We ran r2SCAN on Ti3SiC2 (space group P63/mmc) and found that its K_0 is 193 GPa. In experiments on it, the bulk modulus is 187 GPa (polycrystal).
We ran r2SCAN on dimolybdenum carbide (Mo2C) (space group Pbcn) and found that its K_0 is 308 GPa. Experimentally, Mo2C (Pbcn) has a bulk modulus of 307 GPa (by high-pressure x-ray diffraction).
When divanadium nitride (V2N) (space group P-31m) is calculated with r2SCAN, the K_0 is 287 GPa.
We ran r2SCAN on RuAl (space group Pm-3m) and found that its K_0 is 220 GPa. Experiment gives it a bulk modulus of 208 GPa (polycrystal, experimental column of Table 8).
We ran r2SCAN on ditungsten carbide (W2C) (space group P-31m) and found that its K_0 is 352 GPa.
When tantalum hemicarbide (Ta2C) (space group P-3m1) is calculated with r2SCAN, the K_0 is 270 GPa.
When Ti2CN (space group I4_1/amd) (chemically ordered alloy) is calculated with r2SCAN, the K_0 is 280 GPa.
We ran r2SCAN on rhenium (Re) (space group P6_3/mmc) and found that its K_0 is 387 GPa. As measured, Re (hcp, P63/mmc) has a bulk modulus of 372 GPa.
We ran r2SCAN on niobium nitride (NbN) (space group P-6m2) and found that its K_0 is 332 GPa. In the lab, NbN (hexagonal epsilon-NbN, P63/mmc) shows a bulk modulus of 373.3 GPa (ceramic, 300 K, ultrasonic interferometry).
We ran r2SCAN on Ta4N5 (space group I4/m) and found that its K_0 is 311 GPa.